Computed values

We ran r2SCAN meta-GGA on zinc-blende GaAs (F-43m) and found that its volume is 23 Å³ per atom. Experiment gives GaAs (F-43m) a volume of 22.59 Å³/atom (diffraction).
We ran r2SCAN meta-GGA on Cu3PSe4 (Pmn21) and found that its magnetic moment is 0.0 μB per atom.
We ran r2SCAN+rVV10 on Mg₃SbI₃ (No. 221) and found that its volume is 30 Å³ per atom.
When Rb₂KScCl₆ (No. 225) is calculated with r2SCAN+rVV10, the volume is 31 Å³ per atom.
When LiMg2Zn3 (P63/mmc) is calculated with r2SCAN, for the best-conducting or the mean polarisation, the energy of the lowest plasmon for the best-conducting or the mean polarisation is 12.13 eV.
We ran HSE06, on the structure from r2SCAN on ThVN3 (R3c) and found that its electronic permittivity in HSE06 is 11.99.
When KWSbO₆ (No. 74) is calculated with HSE06 hybrid DFT, the computed band gap is 4.3 eV.
When SmNb₁₇O₄₄ (No. 82) is calculated with r2SCAN, of the electrons alone, at long wavelengths, the refractive index is 2.280 and the birefringence is 0.002.
We ran anisotropic Eliashberg theory in r2SCAN on PdIn₂Te₃ (No. 164) and found that its superconducting temperature by anisotropic Eliashberg theory in r2SCAN is 4.1 K.
When Cs₂GaBrF₄ (No. 123) is calculated with r2SCAN+rVV10, the volume is 21 Å³ per atom.
We ran r2SCAN+rVV10 on SrTa₂O₆ (No. 162) and found that its magnetic moment is 0.0 μB per atom.
We ran r2SCAN meta-GGA on Ni₂BeP₂ (No. 139) and found that its magnetic moment is 0.0 μB per atom.
We ran r2SCAN meta-GGA on LiPt₂Be (No. 123) and found that its magnetic moment is 0.0 μB per atom.
We ran r2SCAN meta-GGA on LaIrSi₂ (No. 63) and found that its computed band gap is 0.0 eV. Experimentally, it has a band gap of 0 eV (oC16 (CeNiSi2 type), a metal, no gap).
We ran r2SCAN+rVV10 on NaCa2AlSi2 (Ibam) and found that its density is 2.24 g/cm³, its energy above competing phases is 81 meV/atom, its cohesive energy is 3.51 eV/atom and its states at Fermi level is 0.04 per eV per atom.
When Li₄FeAs₂ (No. 28) is calculated with r2SCAN meta-GGA, the magnetic moment is 0.0 μB per atom.
When AgPbTeI (No. 156) is calculated with r2SCAN meta-GGA, the magnetic moment is 0.0 μB per atom.
When Zr5Ge3B (P63/mcm) is calculated with r2SCAN, quasi-harmonic to first order, the mean linear thermal expansion at 300 K by r2SCAN is 7.7 10⁻⁶/K, the mean linear thermal expansion from 300 to 1000 K by r2SCAN is 8.2 10⁻⁶/K, the mean Grüneisen parameter at 300 K by r2SCAN is 1.46 and the thermal pressure coefficient at 300 K by r2SCAN is 3.09 MPa/K.
When CsGeF₃ (No. 160) is calculated with r2SCAN, of the electrons alone, at long wavelengths, the refractive index is 1.566 and the birefringence is 0.001.
When FeCo₂P₆ (No. 58) is calculated with r2SCAN meta-GGA, the formation energy is -0.5 eV per atom.
We ran HSE06 hybrid DFT on alpha-TiNI (Pmmn) and found that its computed least direct gap is 0.55 eV.
When Ca₂Mg₂ZrN₄ (No. 166) is calculated with DFT (PBEsol) (remark: without LO-TO splitting), the highest zone-center phonon is 577 cm⁻¹.
We ran HSE06 hybrid DFT on Be₂PdS₃ (No. 115) and found that its magnetic moment is 0.0 μB per atom.
When KInTe₂ (No. 119) is calculated with HSE06 hybrid DFT, the computed least direct gap is 1.66 eV.